DFT results

[PBE] Mn3CrN in P4/mmm: net moment = 0.12 μB/atom
[r²SCAN+U] yttrium chromate(VI) in C222: net moment = 0.00 μB/atom
[r²SCAN+U+rVV10] Mn7Cl12 in P-3m1 (remark: the magnetic order is undecided): largest atomic moment = 4.49 μB, magnetisation = 0.41 T, lead of parallel spins over the best other order = -90 meV per magnetic atom
[r²SCAN+U] OsCrSr2O6 in Fm-3m: largest atomic moment = 2.27 μB, magnetisation = 0.00 T, lead of parallel spins over the best other order = -284.3 meV per magnetic atom; vs measured: OsCrSr2O6 (R-3): ordered moment 2.03 μB (for Cr, 2 K, neutron powder diffraction), saturation moment per atom 0.022 μB (polycrystal, 4.5 K, vibrating-sample magnetometry up to 35 T)
[r²SCAN+rVV10] CoSiO6H6 in P1: largest atomic moment = 2.59 μB, magnetisation = 0.00 T
[r²SCAN+U] OsCrMn2O6 in R3: energy of formation = -1.83 eV/atom
[PBEsol] L21 GaCrFe2 in Fm-3m: density = 8.78 g/cm³, states at Fermi level = 0.94 per eV per atom
[PBE] NiPdPt in P63mc: net moment = 0.51 μB/atom
[PBE] TlCs4IBr4 in C2/m: calculated band gap = 3.85 eV
[r2SCAN] TlGeI3 in R3c: energy of formation = -0.47 eV/atom
[r2SCAN] SrAg in Pnma: net moment = 0.00 μB/atom
[r²SCAN+rVV10] Sr2SeI2 in P-3m1: energy of formation = -2.10 eV/atom
[a learned potential, harmonic, on a structure that the potential relaxed and DFT didn't] FeO in R-3m: lowest optical phonon at Γ (negative if imaginary) by a learned potential = 131 cm⁻¹, highest phonon at Γ without the LO shift by a learned potential = 645 cm⁻¹, lowest phonon among the waves that double the cell (negative if imaginary) by a learned potential = 48 cm⁻¹, most imaginary phonon (negative, or 0 if there is none) by a learned potential = 0 cm⁻¹, top of the phonon spectrum by a learned potential = 660 cm⁻¹, mean phonon frequency by a learned potential = 301 cm⁻¹; vs measured: FeO (rock salt, Fm-3m): highest zone-centre phonon 320 cm⁻¹ (inelastic neutron scattering)
[HSEsol] La3SbSe3 in P2221: energy of formation = -2.09 eV/atom
[PBE] tristrontium diphosphide in P-3m1: density = 3.38 g/cm³, cohesive energy = 3.42 eV/atom; vs measured: Sr3P2 (phase not stated): density 2.68 g/cm³
[PBE0] Lu2BaF8 in C2/c: net moment = 0.00 μB/atom